{"compound": "olivine-type NaSmGeO4", "method": "DFT (r2SCAN)", "remark": "without LO-TO splitting", "maximum zone-center phonon frequency (no LO-TO splitting) [cm⁻¹]": 833}
{"compound": "CaCu2SiSe4", "space_group": "I-42m", "method": "DFT (r2SCAN)", "remark": "without LO-TO splitting", "maximum zone-center phonon frequency (no LO-TO splitting) [cm⁻¹]": 411}
{"compound": "NiPdPt2O6", "space_group": "Cmmm", "method": "r2SCAN+U", "remark": "without LO-TO splitting", "maximum zone-center phonon frequency (no LO-TO splitting) [cm⁻¹]": 743}
{"compound": "MnSiON", "space_group": "Pca21", "method": "DFT (r2SCAN)", "remark": "has imaginary modes; without LO-TO splitting", "maximum zone-center phonon frequency (no LO-TO splitting) [cm⁻¹]": 859}
{"compound": "vacancy-ordered double perovskite cesium tin(IV) iodide", "method": "r2SCAN+rVV10", "remark": "without LO-TO splitting", "maximum zone-center phonon frequency (no LO-TO splitting) [cm⁻¹]": 162}
{"compound": "CaPtAs", "space_group": "I41md", "method": "DFT (r2SCAN)", "remark": "without LO-TO splitting", "maximum zone-center phonon frequency (no LO-TO splitting) [cm⁻¹]": 247}
{"compound": "Ba2Cu3F12", "space_group": "P-1", "method": "PBEsol+U", "remark": "without LO-TO splitting", "maximum zone-center phonon frequency (no LO-TO splitting) [cm⁻¹]": 523}
{"compound": "Ba3GeS5", "space_group": "Pnma", "method": "r2SCAN+rVV10", "remark": "without LO-TO splitting", "maximum zone-center phonon frequency (no LO-TO splitting) [cm⁻¹]": 434}
{"compound": "Au3NbTe2Se2", "space_group": "Cmm2", "method": "r2SCAN+rVV10", "remark": "without LO-TO splitting", "maximum zone-center phonon frequency (no LO-TO splitting) [cm⁻¹]": 273}
{"compound": "Rb2Nb3Cl9", "space_group": "C2/m", "method": "r2SCAN+rVV10", "remark": "without LO-TO splitting", "maximum zone-center phonon frequency (no LO-TO splitting) [cm⁻¹]": 358}
{"compound": "La2CoMnO6", "space_group": "R-3", "method": "r2SCAN+U", "remark": "without LO-TO splitting", "maximum zone-center phonon frequency (no LO-TO splitting) [cm⁻¹]": 640, "experiment": "La2CoMnO6 (P21/c): highest zone-centre phonon 646 cm⁻¹ (polycrystal, 300 K, Raman)"}
{"compound": "TmCoIn5", "space_group": "P4/mmm", "method": "DFT (r2SCAN)", "remark": "without LO-TO splitting", "maximum zone-center phonon frequency (no LO-TO splitting) [cm⁻¹]": 200}
{"compound": "NaCl-type barium oxide", "method": "DFT (r2SCAN)", "remark": "without LO-TO splitting", "maximum zone-center phonon frequency (no LO-TO splitting) [cm⁻¹]": 103, "experiment": "highest zone-centre phonon 146 cm⁻¹ (infrared TO mode)"}
{"compound": "BaRuO5", "space_group": "R-3c", "method": "DFT (r2SCAN)", "remark": "without LO-TO splitting", "maximum zone-center phonon frequency (no LO-TO splitting) [cm⁻¹]": 838}
{"compound": "KNaLaNbO5", "space_group": "P4/nmm", "method": "DFT (r2SCAN)", "remark": "without LO-TO splitting", "maximum zone-center phonon frequency (no LO-TO splitting) [cm⁻¹]": 814}
{"compound": "CuBeGaSe3", "space_group": "Cm", "method": "DFT (r2SCAN)", "remark": "without LO-TO splitting", "maximum zone-center phonon frequency (no LO-TO splitting) [cm⁻¹]": 510}